Simulation summary

crystal & symmetry & system & method & remark & result & experimental value \\
\hline
polar o-ZrO$_{2}$ with 6.25% of the cations replaced by Ge & - & (001) film, in-plane biaxial strain -2%, a single quasi-random Zr$_{30}$Ge$_{2}$O$_{64}$ configuration & DFT-LDA & not checked against measurements & lattice constant a 5.123 Å; lattice constant b 4.898 Å; lattice constant c 5.090 Å & - \\
rutile TiO2 with 1 Ge for Ti in 8 formula units & - & (110) film clamped to the lattice of IrO2, space group Cm, the ideal rutile cell's axes a ≤ b & DFT-LDA & not checked against measurements; for one orientation of the dopants & lattice constant a 4.432 Å; lattice constant b 4.432 Å; lattice constant c 3.140 Å; volume per formula unit 30.83 Å³; largest deviation of a cell angle from 90° 0.2 degrees & - \\
polar orthorhombic (Pca21) ZrO2 with Al on 6.25% of the cation sites and Ta on 6.25% of the cation sites & - & (001) film at 0% biaxial strain, one quasi-random Zr28Al2Ta2O64 cell & GGA-PBEsol & not checked against measurements & lattice constant a 5.257 Å; lattice constant b 5.012 Å; lattice constant c 5.046 Å & - \\
Cd-substituted ZnO in the layered hexagonal phase, kept flat, with Cd at 4.17% cation-site occupancy & - & no applied stress, one SQS realization with cell contents Zn$_{46}$Cd$_{2}$O$_{48}$ & GGA-PBEsol & not checked against measurements & lattice constant a 3.426 Å; lattice constant c 4.505 Å & - \\
vacancy-compensated Er-doped Pca2₁ ZrO$_{2}$, Er on 12.5% of cation sites and vacancies on 3.12% of O sites & - & no applied stress, one SQS realization with cell contents Zr$_{28}$Er$_{4}$O$_{62}$ & HSE & not checked against measurements; a more distorted form of the stress-free polar phase is lower & lattice constant a 5.281 Å; lattice constant b 5.097 Å; lattice constant c 5.148 Å & - \\
zb-Al$_{0.67}$Sc$_{0.33}$N:Gd with Gd on 4.17% of cation sites & - & no applied stress, one SQS realization with cell contents Al$_{30}$Sc$_{16}$Gd$_{2}$N$_{48}$ & GGA-PBEsol & not checked against measurements & lattice constant a 4.570 Å & - \\
vacancy-compensated Sr-doped Pca2₁ HfO$_{2}$, Sr on 3.12% of cation sites and vacancies on 1.56% of O sites & - & (001) film, in-plane biaxial strain 0%, a single quasi-random Hf$_{31}$SrO$_{63}$ configuration & GGA-PBEsol & not checked against measurements & lattice constant a 5.240 Å; lattice constant b 5.023 Å; lattice constant c 5.065 Å & - \\
La- and Ta-codoped o-HfO$_{2}$ (Pca2₁), La at 12.5% and Ta at 12.5% of the cation sublattice & - & no applied stress, one SQS realization with cell contents Hf$_{24}$La$_{4}$Ta$_{4}$O$_{64}$ & GGA-PBEsol & not checked against measurements; the polar phase is strongly distorted & lattice constant a 5.335 Å; lattice constant b 5.084 Å; lattice constant c 5.143 Å & - \\
Ni$_{4}$La$_{3}$Si$_{4}$ & No. 71 & lattice constants ordered as a < b < c & r²SCAN & - & lattice constant a 4.103 Å; lattice constant b 4.213 Å; lattice constant c 23.514 Å & a = 4.13, b = 4.176, c = 23.578 Å (X-ray diffraction, on the paper's own axes) \\
zb-Al$_{0.67}$Sc$_{0.33}$N:In with In on 2.08% of cation sites & - & no applied stress, one SQS realization with cell contents Al$_{31}$Sc$_{16}$InN$_{48}$ & GGA-PBEsol & not checked against measurements & lattice constant a 4.544 Å & - \\
In-doped rocksalt GaN with 25% of the cation sites substituted & - & no applied stress, one SQS realization with cell contents Ga$_{36}$In$_{12}$N$_{48}$ & DFT-LDA & not checked against measurements & lattice constant a 4.352 Å & - \\
HfO$_{2}$, polar orthorhombic Pca21 structure, O sublattice 1.56% vacant with no charge compensation & - & epitaxial (111) film, in-plane biaxial strain of +2%, Hf$_{32}$O$_{63}$ supercell & r²SCAN & not checked against measurements & lattice constant a 5.292 Å; lattice constant b 5.073 Å; lattice constant c 5.084 Å & - \\
anatase cell of 8 TiO$_{2}$ units with 1 of its titanium atoms replaced by tin & - & +2% biaxially strained (001) film, P$\bar{4}$2m structure, axes as in the parent anatase cell, taking a ≤ b & DFT-LDA & not checked against measurements & lattice constant a 3.833 Å; lattice constant b 3.833 Å; lattice constant c 9.403 Å; volume per formula unit 34.54 Å³ & - \\
NiLaC$_{2}$ & No. 38 & lattice constants ordered as a < b < c & GGA-PBEsol & - & lattice constant a 3.951 Å; lattice constant b 4.524 Å; lattice constant c 6.035 Å & a = 3.957, b = 4.561, c = 6.199 Å (orthorhombic CeNiC2 type, 300 K, neutron powder diffraction, on the paper's own axes) \\
Gd-doped rocksalt Al$_{0.83}$Sc$_{0.17}$N with 12.5% of the cation sites substituted & - & no applied stress, one SQS realization with cell contents Al$_{34}$Sc$_{8}$Gd$_{6}$N$_{48}$ & GGA-PBEsol & not checked against measurements & lattice constant a 4.290 Å & - \\
AlB2-type BaGa2 & P6/mmm & - & RPBE & - & lattice constant a 4.522 Å; lattice constant c 5.211 Å & a = 4.429, c = 5.076 Å (AlB2 type) \\
In$_{2}$Au & No. 225 & - & r²SCAN & - & lattice constant a 6.5709 Å & a = 6.487 Å (4.2 K) \\
GaPdLi$_{2}$ & No. 216 & - & GGA-PBEsol & - & lattice constant a 6.011 Å & - \\
GaN & No. 186 & wurtzite, at a fixed hydrostatic pressure of 4 GPa & r²SCAN & - & lattice constant a 3.167 Å; lattice constant c 5.158 Å & - \\
anatase TiO2 with 4 interstitial H and 1 Ti vacancy in 16 formula units & - & most stable configuration found, cell and ions fully relaxed, P$\bar{4}$ symmetry, ideal anatase axes (a ≤ b) & DFT-LDA & not checked against measurements & lattice constant a 3.734 Å; lattice constant b 3.734 Å; lattice constant c 9.503 Å; volume per formula unit 33.13 Å³ & - \\
vacancy-compensated Sr-doped Pca2₁ ZrO$_{2}$, Sr on 6.25% of cation sites and vacancies on 3.12% of O sites & - & no applied stress, one SQS realization with cell contents Zr$_{30}$Sr$_{2}$O$_{62}$ & r²SCAN+rVV10 & not checked against measurements & lattice constant a 5.293 Å; lattice constant b 5.067 Å; lattice constant c 5.134 Å & - \\
perovskite SrHfO$_{3}$ supercell of 8 formula units with 1 Hf replaced by Y and another 1 by Nb & - & lowest-energy config. found, stress = 0, SG P$\bar{1}$, pseudocubic a ≤ b ≤ c & GGA-PBEsol & not checked against measurements & lattice constant a 4.074 Å; lattice constant b 4.084 Å; lattice constant c 4.086 Å; volume per formula unit 67.97 Å³; mean bond angle at the anions that join octahedra 155.5 degrees; largest deviation of a cell angle from 90° 0.5 degrees & - \\
Lu-substituted AlN in the layered hexagonal phase, kept flat, with Lu at 33.3% cation-site occupancy & - & -3% biaxial strain relative to the wurtzite phase's (0001) plane, one Al$_{32}$Lu$_{16}$N$_{48}$ SQS cell & r²SCAN+rVV10 & not checked against measurements & lattice constant a 3.212 Å; lattice constant c 5.102 Å & - \\
Zn and Si co-doped wurtzite GaN (16.7% and 16.7% of cation sites, respectively) & - & (0001) film, in-plane biaxial strain +2%, a single quasi-random Ga$_{32}$Zn$_{8}$Si$_{8}$N$_{48}$ configuration & r²SCAN & not checked against measurements & lattice constant a 3.218 Å; lattice constant c 5.086 Å & - \\